First-principles data

Q: What does r2SCAN give for orthorhombic YK2F5 (Cmcm, orthorhombic)?
A: The calculated band gap is 6.92 eV.

Task: estimate the r2SCAN result for a neutral Mg vacancy in Mg11V10O21 (C2/m) (Mg-rich).
Answer: formation energy 1.50 eV

Task: estimate the r2SCAN+rVV10 result for orthorhombic CuCsSiTe2S (C222_1, orthorhombic).
Answer: energy above competing phases 95 meV/atom

Q: What does r2SCAN give for the (221) surface of tetragonal AuBiCl4 (P4_122, tetragonal)?
A: The surface energy is 0.11 J/m².

Q: What does r2SCAN+rVV10 give for the (110) surface of monoclinic Zn2MgCl6 (C2/c, monoclinic)?
A: The ionization energy is 7.85 eV.

Q: What does r2SCAN give for the (101) surface of orthorhombic CuPt2Si (Pnma, orthorhombic)?
A: The work function is 5.04 eV.

Task: estimate the HSE06 result for rhombohedral YKS2 (R-3m, rhombohedral).
Answer: calculated band gap 3.29 eV
When YKS2 (R-3m) is measured, the band gap is 4.01 eV (doped, band edge in photoluminescence excitation).

Task: estimate the HSEsol result for tetragonal CuBaLiSiTe4 (I-4, tetragonal).
Answer: magnetic moment 0.00 μB per atom